First-principles data

[PBEsol] rock-salt TaC in Fm-3m: electron-phonon resistivity at 300 K = 15 μΩ cm [lab value: resistivity = 25 μΩ cm (298 K)]
[r2SCAN] rock-salt lanthanum monosulfide, +2% biaxial strain in the (001) plane: electron-phonon resistivity at 300 K = 20 μΩ cm [lab value: unstrained LaS (cubic, Fm-3m): resistivity = 25 μΩ cm]
[PBEsol] Al2Cu in No. 164: electron-phonon resistivity at 300 K = 5 μΩ cm [lab value: Al2Cu (I4/mcm): resistivity = 6.5 μΩ cm (295 K)]
[PBEsol] rock-salt hafnium mononitride, +2.4% biaxial strain in the (110) plane, other dimensions held: electron-phonon resistivity at 300 K = 14 μΩ cm [lab value: unstrained HfN (cubic, Fm-3m): resistivity = 33 μΩ cm (298 K)]